La2(CN2)NCl (Cmmm): calculated and measured properties

Volume
- calculated, DFT-PBE: 18.48 Å³/atom
- calculated, DFT-r2SCAN: 18.25 Å³/atom
- calculated, the RPA on the volume (on PBEsol's orbitals): 18.07 Å³/atom
- calculated, r2SCAN+rVV10: 18 Å³/atom
- expt.: 18.23 Å³/atom (293 K, diffraction)